Simulation summary

formula, space group, case, measured, theory, remark, result
monoclinic Sr2Cu2ThS5, C2/m, -, -, r2SCAN, -, V/N 22 Å³/atom
Sr2V3O9, Cc, -, -, r2SCAN+U, -, mass per unit volume 4.23 g/cm3; energy relative to the most stable decomposition products -6 meV/atom
tetragonal Mg2SnSiN4 (112), I-42m, -, -, r2SCAN, may be polar, γ_surf 2.4 J/m2
orthorhombic Cs2AgNbS4, Fddd, -, -, r2SCAN+rVV10, -, mass per unit volume 3.89 g/cm3; energy relative to the most stable decomposition products -35 meV/atom; cohesive energy 4.19 eV per atom
tetragonal La2InGe2, P4/mbm, -, -, r2SCAN, -, bulk modulus B0 61 GPa
trigonal Al5Si4C4N5, P3m1, "gap: HSE06, wavelength: 589, thickness: 500", -, "an independent-particle absorption spectrum (r2SCAN+rVV10, shifted to HSE06's gap)", -, calculated absorption onset offset E_onset − Eg 2.95 eV; n(589 nm) 2.32; birefringence at 589 nm 0.002
monoclinic CoNi3Pt2 (100), C2/m, slab: large, -, r2SCAN, -, ΔE_O* (r2SCAN) 1.01 eV
monoclinic Si7B5C7, Cm, -, -, r2SCAN, -, magnetic moment per atom 0.0 Bohr magnetons per atom
Ag8In8SbTe7S7At, P1, -, -, HSEsol, -, "calculated smallest direct band-gap energy Eg,dir 0.88 eV; mass per unit volume 5.80 g/cm3; energy relative to the most stable decomposition products 51 meV/atom"
omeiite (OsAs2), Pnnm, -, band gap = 0.9 eV (C18), r2SCANh, -, calculated bandgap energy 1.3 eV
orthorhombic Bi(TeO3)I, Pnma, -, -, HSE06, -, calculated bandgap energy 3.3 eV
orthorhombic Mn2Ru3Si, Immm, -, -, r2SCAN, -, magnetic moment per atom 0.0 Bohr magnetons per atom
Hf6Ge7Se7, C2/m, -, -, r2SCAN+rVV10, -, magnetic moment per atom 0.0 Bohr magnetons per atom
Ag2Te4O11, P-1, -, -, r2SCANh, -, calculated bandgap energy 2.8 eV
Re5Al8, I4/m, -, -, r2SCAN, -, mass per unit volume 10.21 g/cm3; cohesive energy 5.31 eV per atom; DOS(EF) 0.627 per eV per atom
C49 TiSi2, Cmcm, -, "TiSi2 (C49, Cmcm): Young's modulus = 142 GPa (film, wafer curvature); TiSi2 (Fddd): shear modulus = 116.9 GPa (single crystal, Hill average of Nakamura's measured elastic constants)", r2SCAN, -, G 115 GPa; Young's modulus of elasticity 270 GPa
cubic Li9Zn7N8, F-43m, -, -, r2SCAN, -, mass per unit volume 4.62 g/cm3; energy relative to the most stable decomposition products 20 meV/atom; cohesive energy 3.00 eV per atom; DOS(EF) 0.21 per eV per atom
orthorhombic Pd2PtAl6, Immm, -, -, PBEsol, -, magnetic moment per atom 0.0 Bohr magnetons per atom
orthorhombic Cu3SbTe4 (010), Pmn2_1, slab: large, -, the study of adsorption in BEEF-vdW (on RPBE's structures), -, σ_BEEF-vdW(ΔE_ads(H)) 0.13 eV; BEEF-vdW ensemble spread in ΔE_ads(CO) 0.13 eV; BEEF-vdW ensemble uncertainty in the adsorption energy difference between H and CO 0.11 eV
monoclinic CaHg2O2, C2/m, -, -, r2SCAN, -, V/N 18 Å³/atom
tetragonal TiW2B4, P4_2/mmc, -, -, r2SCAN, -, formation energy per atom -0.7 eV per atom
tetragonal Li3VO4, I-42m, -, -, r2SCAN+rVV10, -, magnetic moment per atom 0.0 Bohr magnetons per atom
hexagonal AcPdIn (11-21), P-62m, -, -, RPBE, relaxed again to a volume 9% larger than its try's, ΔE_C (RPBE) 3.37 eV; *CH3 adsorption energy ΔE from RPBE 0.68 eV; difference in adsorption energy (C minus CH3) calculated with the RPBE functional 2.69 eV
Na5Mg10In4GaTe20, Pmn21, -, -, r2SCAN+rVV10, -, mass per unit volume 4.06 g/cm3; energy relative to the most stable decomposition products 23 meV/atom; cohesive energy 3.03 eV per atom
Ba2Cu2ThS5, C2/m, -, -, r2SCAN, -, bulk modulus B0 53 GPa
tetragonal KTi4Ta14Re16Bi4, P4/mmm, -, -, r2SCAN, -, magnetic moment per atom 0.0 Bohr magnetons per atom
trigonal LiTaTeO6, P-31c, -, -, r2SCAN, -, mass per unit volume 6.14 g/cm3; energy relative to the most stable decomposition products 86 meV/atom; cohesive energy 5.20 eV per atom
rhombohedral NdAgS2, R-3m, -, -, DD-RSH-CAM, 4f levels left out, calculated bandgap energy 3.0 eV
trigonal Li7MgBi (0001), P3m1, -, -, RPBE, "on the second side of (0001), nearest to Li", dissociative adsorption barrier of gas-phase N2 (RPBE) 0.05 eV
triclinic Cs3Mo3(PO4)(SO4)5, P1, -, -, r2SCAN+U, -, mass per unit volume 3.65 g/cm3; energy relative to the most stable decomposition products 15 meV/atom
tetragonal Mn2Co4AlAs, I4_1/amd, -, -, r2SCAN, -, formation energy per atom -0.3 eV per atom
triclinic La7Gd9Si8O40, P1, site: La1, -, "r2SCAN+U ΔSCF, scaled to measurement", -, lowest Ce³⁺ 4f–5d absorption energy 3.66 eV; emission energy Eem of the 5d → 4f transition of Ce³⁺ 3.07 eV